Calculated properties

| Compound | Space group | System | Method | Remark | Result | observed |
|---|---|---|---|---|---|---|
| 2H-YCuO2 | P6_3/mmc | - | DFT (PBEsol) | - | calculated band gap 2.61 eV | YCuO2 (phase not stated): optical gap = 3.5 eV |
| BaSnHf2O6 | P4/mmm | - | DFT (PBEsol) | - | GH 93.75 GPa; VRH Young's modulus 239.1 GPa; c11 346.1 GPa; c12 96.18 GPa; c13 89.40 GPa | - |
| FePtNi6 | Fm-3m | - | MACE-MPA-0 (machine-learned potential) | - | GH 95.11 GPa; VRH Young's modulus 248.7 GPa; c11 293.5 GPa; c12 176.6 GPa; c44 131.8 GPa; Poisson's ratio (Voigt–Reuss–Hill average) 0.308 | - |
| cubic perovskite BaNbO3 | - | -3% isotropic strain within the (001) plane | DFT (PBE) | - | density of electronic states g(E) within roughly 0.2 eV on either side of the Fermi level 0.232 states/eV per atom; energy relative to the unstrained structure 31.49 meV atom⁻¹; average in-plane stress (σxx + σyy)/2 (tensile > 0) -12.72 GPa | - |
| SnGe3SSe3 | Pm | +1.2% uniaxial deformation along [010] | rev-vdW-DF2 | - | calculated smallest direct gap 0.840 eV | - |
| ZnMn2O4 | Fddd | - | PBE+U | - | largest local magnetic moment (spin contribution) 3.850 μB | - |
| CaCo2O4 | Cmcm | - | PET-OMat-S (machine-learned potential) | - | mean atomic volume 10.7 Å³/atom | - |
| InGaTe2 | P4/ncc | - | SCAN | - | calculated band gap 0.00 eV | - |
| Nb4AsP3 | C2 | +2.25% isotropic strain within the (010) plane | PET-MAD-S 1.6 (machine-learned potential) | - | mean atomic volume 16.8 Å³/atom | - |
| In2Ga3AlN6 | P3m1 | - | r2SCANh | - | calculated smallest direct gap 1.475 eV | - |
| monoclinic WO3 | P2_1/c | - | DFT (PBE) | doubtful | directionally averaged hole effective mass (harmonic mean) 1.651 m_e | - |
| Ta3VC4 | Pm-3m | with the lattice vectors of Hf3VC4 | SevenNet-0 (machine-learned potential) | - | polycrystalline P-wave velocity 5.504 km s⁻¹; isotropic aggregate VS 2.853 km s⁻¹; Debye temperature ΘD from the average sound velocity 417.7 K | - |
| TiAs | P6_3/mmc | - | DFT (PBE) | - | unit cell dimension a 3.651 Å; unit cell dimension c 12.10 Å; theoretical density 5.840 g/cm³; mean nearest-neighbor separation 2.568 Å | a = 3.64, c = 12.05 Å (B_i) |
| Ge6STe5 | P1 | +1.5% isotropic strain within the (001) plane | HSE06@PBE | - | calculated band gap 0.66 eV | - |
| CdZnTe2 | P-4m2 | - | HSE06@PBE | - | calculated band gap 1.45 eV | - |
| Cr2Ru3Si | P63/mmc | - | DFT (PBE) | - | ΔEf 0.14 eV per atom | - |
| BiVTe4 | P-6m2 | - | DFT (LDA) | doubtful: it includes the strain energy of another functional's geometry | ΔEf -0.05 eV per atom | - |
| NiAl2 | Fm-3m | with the lattice vectors of AuAl2 | LDA (VWN) | - | density of electronic states g(E) within roughly 0.2 eV on either side of the Fermi level 0.497 states/eV per atom; mean carrier speed at the Fermi energy 8.319 10⁵ m/s; largest local magnetic moment (spin contribution) 0.000 μB | - |
| Sc5InN6 | P-3m1 | - | DFT (PBE) | - | directionally averaged hole effective mass (harmonic mean) 0.385 m_e | - |
| NiFe | R-3m | - | DFT (PBEsol) | - | total magnetic moment per atom 1.57 μ_B/atom | Fe0.5Ni0.5 (alloy, Fm-3m): saturation moment per atom = 1.65 μB (magnetisation) |
| Y4Mn3ZnO12 | P-1 | - | PBE+U | - | mean atomic volume 11.5 Å³/atom | - |
| GaSiN2 | P6_3/mmc | - | PET-OMat-S (machine-learned potential) | without LO-TO splitting | highest phonon wavenumber at q = 0 (without LO–TO splitting) 1073 cm-1 | - |
| SnGe | R3m | +0.8% biaxial strain in the (0001) plane | GFN1-xTB (tight binding) | - | energy relative to the unstrained structure 1.265 meV atom⁻¹; average in-plane stress (σxx + σyy)/2 (tensile > 0) 0.773 GPa | - |
| K2AuInCl6 | Fm-3m | - | DFT (r2SCAN) | - | mean atomic volume 27.9 Å³/atom | - |